Calculated properties

At the DFT (r2SCAN) level, La7Ni16 (I-42m) shows a density of 8.38 g/cm³, an energy above competing phases of -16 meV/atom, a cohesive energy of 4.70 eV/atom and a states at Fermi level of 0.56 per eV per atom.
At the hybrid DFT (HSE06) level, double perovskite Sr2AlSbO6 shows a calculated band gap of 4.24 eV.
According to DFT (r2SCAN), Ru5ZnSi4 (R-3m) has a volume of 12.5 Å³/atom.
According to DFT (r2SCAN), the (01-18) facet of CdGaPS (R3m) has a surface energy of 0.64 J/m2.
At the RPA, on RPBE's structures level, the (0001) surface of Zr2AlC MAX phase (P63/mmc) shows an adsorption energy of CO in the RPA of -2.49 eV.
At the DD-r2SCANH with spin-orbit coupling level, Sr3CaTi4O12 (C2) shows a calculated band gap of 4.04 eV.
At the DFT (r2SCAN) level, Eu3HgO (Pm-3m) shows a density of 8.98 g/cm³, an energy above competing phases of 15 meV/atom, a cohesive energy of 3.46 eV/atom and a states at Fermi level of 1.31 per eV per atom.
At the DFT (r2SCAN) level, LaSi (Cmcm) shows a volume of 25.8 Å³/atom. Experiment gives LaSi (Pnma) a volume of 25.16 Å³/atom (diffraction).
According to HSE06, as a correction to r2SCAN+rVV10, the (100) facet of TlNdTe4 (P4/nbm) (remark: 4f levels left out) has an ionisation energy by HSE06 of 4.52 eV and an electron affinity by HSE06 of 3.97 eV.
At the DFT (r2SCAN) level, dihafnium nitride (P42/mnm) shows an elongation of the equilibrium shape of 1.04, a flatness of the equilibrium shape of 1, a share of the equilibrium shape on its main form of face of 49 %, a mean surface energy of the equilibrium shape of 2.25 J/m², a formation energy of a 5 nm particle of -1.100 eV per atom and a sphericity of the equilibrium shape of 0.94.
At the hybrid DFT (HSE06) level, Cs2GeTe4 (Pnma) shows a calculated band gap of 1.13 eV.
According to r2SCAN+rVV10, the (101) facet of Tl3VSe2S2 (Fmm2) has a surface energy of 0.34 J/m2.
According to DFT (r2SCAN), Mo3NiB3 (Cmcm) has a bulk modulus of 319 GPa.
According to r2SCAN, with faces that a learned potential relaxed and DFT didn't, Sc4S3 (Cmmm) has a formation energy of a 5 nm particle, from slabs that a learned potential relaxed and DFT didn't of -1.645 eV per atom.
At the r2SCAN+rVV10 level, Lu4BiP3 (I4/mmm) shows a calculated band gap of 0.00 eV.
At the r2SCAN+rVV10 level, the (001) surface of VOBr (Pmmn) shows a surface energy of 0.13 J/m2.